Simulation summary

1. Al2CTe (Pna21): HSE06 calculated band gap Eg 2.24 eV
2. Lu2CaS4 (Pnma): HSE06 calculated band gap Eg 2.44 eV
3. h-Al2Ti: r²SCAN+rVV10 calculated band gap Eg 0.00 eV
4. barium dititanate (C2): HSE06 calculated band gap Eg 3.70 eV; vs experiment: band gap 3.4 eV (single crystal, optical absorption edge)
5. dolomite-type MgSnB2O6: HSE06 calculated band gap Eg 5.90 eV
6. Fe14VGe (Pm-3m): r²SCAN calculated band gap Eg 0.00 eV
7. AlSc3 (P63/mmc): PBEsol calculated band gap Eg 0.00 eV
8. Ga5AgS8 (P-42m): HSE06 calculated band gap Eg 2.33 eV